Computed values

BiSb3S6 in R3m by PBE+D3 -> formation energy -0.29 eV/atom
BaCaTi2O6 in Amm2, -0.5% biaxial strain in the (001) plane by r2SCAN meta-GGA -> volume 12.2 Å³/atom
erbium niobate in I4̄m2, No. 119 by SevenNet-l3i5 (machine-learned potential) -> formation energy -3.03 eV/atom
Sb2Se2Te, sheet, +1.6% biaxial strain in its plane by DFT-LDA -> computed band gap 0.49 eV
InBNP in P3m1, No. 156 by DFT (PBEsol) -> lattice constant a 3.340 Å, lattice constant c 5.677 Å, density 5.167 g/cm³, mean distance to the nearest neighbour 1.815 Å, shortest distance from B to its first shell of neighbours 1.534 Å, longest distance from B to its first shell of neighbours 1.534 Å
GaS in P63mc by HSE06@PBE -> computed band gap 2.24 eV [experimental value: GaS (layered hexagonal, P63/mmc): band gap = 2.52 eV (photoconductivity spectroscopy)]
ZrPtSe4 in P2/m, +1.12% shear strain between [001] and [010] by LDA (VWN) -> computed band gap 0.00 eV
MoWSe4 in P-3m1, +2.4% uniaxial strain along [11-20], other dimensions held by GFN1-xTB (tight binding) -> computed smallest direct gap 1.108 eV [experimental value: unstrained MoWSe4 (alloy, P63/mmc): smallest direct gap = 1.56 eV (optical absorption at room temperature)]
platinum by r2SCAN meta-GGA -> bulk modulus 273 GPa [experimental value: bulk modulus = 278 GPa (compressibility)]
NbTaLiNaO₆ in R3, No. 146, +2% biaxial strain parallel to (101̄0) by PBE0@PBE -> computed band gap 5.70 eV
zirconium hafnium molybdenum nitride ZrHfMo₄N₆ in P3̄m1, No. 164 by SevenNet-0 (machine-learned potential) -> bulk modulus 367 GPa
GaInSTe in Pmn2₁, No. 31 by revPBE+D3(BJ) -> electron effective mass 0.25 m_e
Ga₃PAs₂ in P3m1, No. 156, in the unit cell of In₃PAs₂ by DFT (PBE) -> mean distance to the nearest neighbour 2.618 Å, mean distance from the Ga site to its 4 nearest neighbours 2.648 Å
Co3Ge2 in P-6m2, -0.75% uniaxial strain along [0001] by CHGNet 0.3.0 (machine-learned potential) -> energy relative to the unstrained cell 0.439 meV/atom, uniaxial stress, positive in tension -1.565 GPa
indium gallium oxide InGaO₃ in R3̄, No. 148 by DFT (PBE) -> lattice constant a 5.298 Å, lattice constant c 14.30 Å, density 6.666 g/cm³, mean distance to the nearest neighbour 2.010 Å
Ca2ZrHfO6 in R3m by DFT (PBE) -> volume 14.2 Å³/atom
scandium vanadium niobium oxide ScVNbO₆ in P1̄, No. 2 by PBE+U -> formation energy -3.09 eV/atom
γ-CuI in F-43m, +1% biaxial strain in the (111) plane by RPBE+U -> hole mass (harmonic mean over directions) 0.515 m_e, energy relative to the unstrained cell 0.966 meV/atom, mean in-plane stress, positive in tension 0.540 GPa [experimental value: unstrained CuI (F-43m): hole mass = 1.4 m_e (from emission band temperature shift, exciton-electron collision emission)]
AgNaClBr in R3m, No. 160, +2% biaxial strain parallel to (0001) by HSE06@PBE -> computed band gap 3.52 eV
gallium aluminum phosphide GaAlP₂ in P3m1, No. 156 by DFT (PBEsol) -> volume 20.3 Å³/atom
indium scandium selenide InScSe₂ in I4/mcm, No. 140 by DFT-LDA (remark: doubtful: the gap is so narrow that the bands may be inverted) -> hole mass (harmonic mean over directions) 0.367 m_e
PtNiGeSi in Pmn21, +1.5% uniaxial strain along [010] by PET-OMat-S (machine-learned potential) -> volume 14.6 Å³/atom
lead zirconium tin oxide Pb₂ZrSnO₆ in P4/mmm, No. 123 by DFT (PBE) -> volume 14.4 Å³/atom
InSbAlAs₃ in Imm2, No. 44 by DFT (PBEsol) -> volume 28.0 Å³/atom
gray antimony (Sb), +1.5% biaxial strain parallel to (0001) by DFT-LDA -> energy relative to the unstrained cell 3.691 meV/atom, mean in-plane stress, positive in tension 1.524 GPa
cubic lanthanum aluminate by DFT-LDA -> lattice constant a 3.747 Å, density 6.752 g/cm³, mean distance to the nearest neighbour 2.029 Å, shortest distance from La to its first shell of neighbours 2.649 Å, longest distance from La to its first shell of neighbours 2.649 Å [experimental value: a = 3.778 Å (perovskite); LaAlO3 (perovskite, R-3c): density = 6.532 g/cm³ (from unit-cell volume)]
zinc telluride by revPBE+D3(BJ) -> volume 27.6 Å³/atom [experimental value: volume = 28.22 Å³/atom (diffraction)]
V₂SiGe₃ in Amm2, No. 38 by DFT (PBE) -> formation energy -0.18 eV/atom
lead magnesium tantalum nitride PbMgTa₂N₄ in I4̄m2, No. 119 by PET-OMat-S (machine-learned potential) (remark: without LO-TO splitting) -> highest zone-center phonon 503 cm-1
SnHfSSe₃, 2D slab by HSE06 hybrid DFT (remark: doubtful: the run may have ended in a false, metastable or unconverged electronic or spin state) -> work function 6.24 eV
Co₃Pd₂Ni₃ intermetallic in Pm, No. 6, -1% biaxial strain parallel to (001) by EAM (force field) -> energy relative to the unstrained cell 2.441 meV/atom, mean in-plane stress, positive in tension -3.300 GPa
lithium manganese nickel oxide Li₃Mn₂Ni₂O₈ in P1̄, No. 2 by PBE+U -> magnetic moment 0.60 μB/atom